Calculated properties

LAK run on SnGe2SeTe2 (P3m1), (11-20) surface, 6.3 Å film finished: computed smallest direct gap = 1.013 eV
GGA-PBE run on GaAlSb2 (R3m), (11-20) surface, 11.0 Å film finished: computed smallest direct gap = 0.621 eV
HSE run on wakefieldite (YVO₄), (110)-oriented surface, 5.0 Å thick film finished: computed smallest direct gap = 4.696 eV; vs measured: bulk YVO4 (zircon, I41/amd): band gap = 3.8 eV (single crystal, optical absorption and reflectance)
HSE06@PBE run on monoclinic Ga₂S₃ (Cc), (010)-oriented surface, 13.1 Å thick film finished: computed smallest direct gap = 2.731 eV; vs measured: bulk Ga2S3 (Cc): band gap = 3.2 eV
DFT-LDA run on CdZnSe2 (P3m1) finished: computed smallest direct gap = 0.611 eV; vs measured: CdZnSe2 (alloy, F-43m): band gap = 2.1 eV (experimental value quoted from Adachi's 2009 compilation)
HSE06@PBE run on Ga₂AlSb₃ (C222₁), (110)-oriented surface, 17.4 Å thick film finished: computed smallest direct gap = 0.942 eV
GGA-PBE run on Si₂CGe (P3m1), (112̄0)-oriented surface, 7.0 Å thick film finished: computed smallest direct gap = 0.246 eV
HSE06@PBE run on KBiS₂ (R3̄m), (112̄0)-oriented surface, 8.3 Å thick film finished: computed smallest direct gap = 2.747 eV; vs measured: bulk KBiS2 (alloy, Fm-3m): band gap = 1.23 eV (diffuse reflectance)
GGA-PBE run on ilmenite ZnSnO₃, (0001)-oriented surface, 9.5 Å thick film finished: computed smallest direct gap = 1.921 eV; vs measured: bulk ZnSnO3 (R-3): band gap = 3.7 eV (powder, optical absorption)
HSE run on PbCdTe₂ (R3̄m) (remark: doubtful: the gap is so narrow that the bands may be crossed or inverted) finished: computed smallest direct gap = 1.353 eV
rSCAN run on orthorhombic BaCl₂ (Pnma) finished: computed smallest direct gap = 5.495 eV
GGA-PBEsol run on 4H-Ge, (101̄0)-oriented surface, H-capped slab of thickness 10.4 Å finished: computed smallest direct gap = 0.659 eV